Calculated properties

- AgCuSc2Se4 in No. 121, +1.5% strain applied along the [001] axis: r2SCAN lattice constant a 5.976 Å, lattice constant c 11.58 Å, density 4.636 g/cm³, mean distance to the nearest neighbour 2.498 Å, shortest distance from Sc to its first shell of neighbours 2.579 Å, longest distance from Sc to its first shell of neighbours 2.579 Å
- Ba3SrGe2Se8 in Pm: r2SCAN lattice constant a 7.132 Å, lattice constant b 7.120 Å, lattice constant c 9.002 Å, density 4.888 g/cm³, mean distance to the nearest neighbour 2.609 Å, β of the conventional cell 108.4 °
- CaPt4Ag in No. 216: r2SCAN lattice constant a 7.537 Å, density 14.40 g/cm³, mean distance to the nearest neighbour 2.816 Å
- CaLiAs in No. 139: PBEsol lattice constant a 4.099 Å, lattice constant c 15.16 Å, density 3.181 g/cm³, mean distance to the nearest neighbour 2.846 Å
- Mg2AsP7 in No. 1, biaxial ε_∥ = +1%, (001) plane: HSE06 lattice constant a 5.187 Å, lattice constant b 5.253 Å, lattice constant c 7.565 Å, density 2.774 g/cm³, mean distance to the nearest neighbour 2.284 Å, shortest distance from As to its first shell of neighbours 2.296 Å
- AgCu2I4 in No. 111, biaxial ε_∥ = +1.2%, (001) plane: r2SCAN lattice constant a 6.059 Å, lattice constant c 6.249 Å, density 5.376 g/cm³, mean distance to the nearest neighbour 2.627 Å, shortest distance from Ag to its first shell of neighbours 2.794 Å, longest distance from Ag to its first shell of neighbours 2.794 Å
- anhydrite (CaSO4), -0.8% strain applied along the [100] axis: r2SCAN lattice constant a 6.950 Å, lattice constant b 6.216 Å, lattice constant c 7.013 Å, density 2.985 g/cm³, mean distance to the nearest neighbour 1.624 Å, shortest distance from S to its first shell of neighbours 1.479 Å [measured: CaSO4 (Cmcm): a = 6.992, b = 6.24, c = 6.999 Å (diffraction, on the paper's own axes); unstrained CaSO4 (anhydrite, Cmcm): density = 3 g/cm³ (from specific gravity)]
- Ti6Zn2AlIn3 in No. 107: r2SCAN lattice constant a 4.117 Å, lattice constant c 24.37 Å, density 6.348 g/cm³, mean distance to the nearest neighbour 2.822 Å